DFT results

With SevenNet-0 (machine-learned potential), we obtain for Nb$_4$Co$_7$Ge$_6$ (Im$\bar{3}$m, #229) (remark: without LO-TO splitting) a highest optical phonon frequency at Γ of 267 1/cm.
With MACE-MPA-0 (machine-learned potential), we obtain for CuCd2GaTe4 (Cm) (remark: without LO-TO splitting) a highest optical phonon frequency at Γ of 181 1/cm.
Calculations on Bi$_2$Fe$_2$Ni$_2$O$_9$ (P2$_1$/c, #14) with PBE+U yield a magnetic moment per atom of 0.0 μB per atom.
Calculations on MnFeOS (R3m, #160) with PBE+U yield a density of electronic states g(E) within roughly 0.2 eV on either side of the Fermi level of 0.447 states/eV per atom, a Fermi-surface average of v$_F$ of 2.497 10⁵ m/s, a degree of spin polarisation around E$_F$ of -37.79 % and a largest local spin magnetic moment μ$_{spin}$ of 4.375 μ_B.
With PBE+D3, we obtain for Al$_3$As$_2$Sb (P3m1, #156) (remark: doubtful: it includes the strain energy of another functional's geometry) a formation enthalpy of -0.3 eV atom⁻¹.
With DFT (PBE), we obtain for LiCo$_7$O$_8$ (R$\bar{3}$m, #166) a volume per atom of 9 A^3/atom.
Calculations on 4H-silicon carbide (P6$_3$mc, #186) (+2.4% biaxial strain in the (0001) plane) with DFT (PBE) (remark: without LO-TO splitting) yield a highest optical phonon frequency at Γ of 878 1/cm. When unstrained SiC (3-layer polytype, F-43m) is measured, the highest zone-centre phonon is 795 cm⁻¹ (Raman).
Calculations on SrGaSnH (P3m1) with GW (G0W0@PBE) yield a calculated band gap E$_g$ of 0.8 eV.